First-principles data

* monoclinic strontium titanium trioxide (No. 12): r2SCANh mean atomic volume 14 Å3/atom; vs observed: SrTiO3 (Pm-3m): volume = 11.85 Å³/atom (diffraction)
* orthorhombic Li3Mg2NbO6 (No. 70): r2SCAN theoretical band gap 4.2 eV